Measurements on PdBi (P63/mmc) find a volume of 22.04 Å³/atom (diffraction). r2SCAN predicts that PdBi (space group R3, #146) has a V/N of 21.9 Å^3/atom.
PBE predicts that PaUV (space group P6<sub>3</sub>/mmc, #194) has a theoretical band gap of 0.00 eV.